Q: What does DFT-HSE06 give for MnFe7 (space group I4/mmm)?
A: The magnetic moment is 2.85 μB/atom.

Task: estimate the DFT-PBEsol result for a neutral Rh vacancy in Rh2InP (space group Pmmn) (32-atom simulation cell).
Answer: electronic density of states near the Fermi level (within about 0.4 eV) 0.349 states/eV per atom

Q: What does DFT-r2SCAN give for a Pd substitutional on Au in ZrAu (space group P4/nmm) (1/16 substitution)?
A: The substitutional energy is -0.11 eV.

Q: What does PBEsol+DMFT give for a neutral Rh vacancy in YRhZn4 (space group F-43m) (24-atom simulation cell)?
A: The largest paramagnetic-state d-shell local moment at long times is 0.000 μ_B and the largest instantaneous d-shell moment m_inst is 1.122 μ_B.

Q: What does DFT-PBEsol give for a neutral Se vacancy (5-fold site) in CaLa2Se4 (space group P2/m) (28-atom simulation cell) (remark: doubtful: the moment doesn't fit the electron count, so bands are partly filled on this k-mesh)?
A: The total magnetization of the cell is 1.333 μ_B and the largest single-site spin moment (m_max) is 0.093 μ_B.

Task: estimate the DFT-PBEsol result for Cr4AgZnSe8 (space group F-43m).
Answer: electronic density of states near the Fermi level (within about 0.4 eV) 0.315 states/eV per atom, degree of spin polarisation around EF 74.28 % and largest single-site spin moment (m_max) 2.809 μ_B

Task: estimate the DFT-r2SCAN result for a neutral Mg-on-Si antisite defect in Mg2Si (space group P4/nmm) (24-atom simulation cell).
Answer: average outward movement of the atoms coordinating the defect site 0.145 Å and max. displacement of host atoms 0.263 Å

Task: estimate the DFT-PBEsol result for an As substitutional on Te in Li8TeS3 (space group Pm-3m) (1/4 substitution).
Answer: total magnetization of the cell 1 μ_B and largest single-site spin moment (m_max) 0.221 μ_B

Task: estimate the r²SCAN+rVV10 result for an Al substitutional on Mn (site 2 of 2) in MnBi2S4 (space group P-1) (1/4 substitution) (remark: not the ground state; doubtful: the moment doesn't fit the electron count, so bands are partly filled on this k-mesh).
Answer: total magnetization of the cell 14.77 μ_B and largest single-site spin moment (m_max) 4.451 μ_B

Q: What does SevenNet-0 (machine-learned potential) give for Zr4TaC4 (space group I4/m)?
A: The C44 is 59.29 GPa, the isotropic Poisson ratio (VRH) is 0.305, the isotropic aggregate VP is 6.456 km/s, the polycrystalline transverse sound velocity is 3.418 km/s and the θD from the mean sound velocity is 470.1 K.

Task: estimate the DFT-PBEsol result for the (100) face of Ru2CuO6 (space group P4_2/mnm) (4.5 Å thin film).
Answer: electronic density of states near the Fermi level (within about 0.2 eV) 0.671 states/eV per atom

Q: What does SevenNet-0+D3(BJ) (machine-learned potential) give for a neutral In vacancy (5-fold site) in Cd2In2O5 (space group R3m) (36-atom cell, from the pure elements)?
A: The formation energy E_f is 7.19 eV.

Task: estimate the DFT-PBEsol result for the (100) face of Ta5Co (space group Cmmm) (9.1 Å thin film).
Answer: work function φ 4.66 eV

Task: estimate the DFT (LDA) result for CuCdBi (space group F-43m).
Answer: electronic density of states near the Fermi level (within about 0.4 eV) 0.343 states/eV per atom

Q: What does DFT-PBEsol give for Ba3CaRh2O9 (space group P-3m1)?
A: The electronic density of states near the Fermi level (within about 0.4 eV) is 0.484 states/eV per atom, the degree of spin polarisation around EF is -16.47 % and the largest single-site spin moment (m_max) is 0.916 μ_B.

Task: estimate the DFT-HSE06 result for Br substituting for Se (next to 1 Nb and 2 Se) in a sheet of NbSe5 (1 in 30).
Answer: electronic density of states near the Fermi level (within about 0.4 eV) 0.165 states/eV per atom

Q: What does DFT-r2SCAN give for a neutral Mn vacancy in V3MnGa2C2 (space group P3m1) (32-atom cell)?
A: The electronic density of states near the Fermi level (within about 0.4 eV) is 0.432 states/eV per atom, the degree of spin polarisation around EF is -7.66 % and the largest single-site spin moment (m_max) is 2.586 μ_B.

Task: estimate the DFT-HSE06 result for ScCo2 (space group P6_3/mmc) (remark: doubtful: it includes the strain energy of another functional's geometry).
Answer: ΔHf -0.31 eV/atom
Measurements on ScCo2 (Fd-3m) find a formation enthalpy of -97.5 kJ/mol, or -0.337 eV per atom (give or take 0.022, by direct synthesis calorimetry).

Task: estimate the DFT-HSE06 result for Hf3Ni2Ge3 (space group Cmcm).
Answer: ΔHf -0.78 eV/atom

Q: What does SOGGA give for a Ta substitutional on Sr in SrCa2Ga2 (space group I4/mmm) (1/5 substitution)?
A: The electronic density of states near the Fermi level (within about 0.4 eV) is 0.771 states/eV per atom.

Q: What does DFT-HSE06 give for the (100) face of TiIn (space group Pmma) (9.7 Å thin film)?
A: The electronic density of states near the Fermi level (within about 0.2 eV) is 0.725 states/eV per atom.

Task: estimate the HSE06+D3(BJ) result for Nb substituting for Ta in Ta2CSb2 (space group R-3m) (1 in 14).
Answer: substitutional energy -0.15 eV

Q: What does v2-sregTM give for a La substitutional on W in hexagonal WC (space group P-6m2) (1/18 substitution) (remark: doubtful: the average over energy may be far from the value at the Fermi level itself, and can even change the other way)?
A: The electronic density of states near the Fermi level (within about 0.4 eV) is 0.292 states/eV per atom.

Q: What does DFT-r2SCAN give for Ag3Cu4 (space group P1)?
A: The electronic density of states near the Fermi level (within about 0.4 eV) is 0.278 states/eV per atom.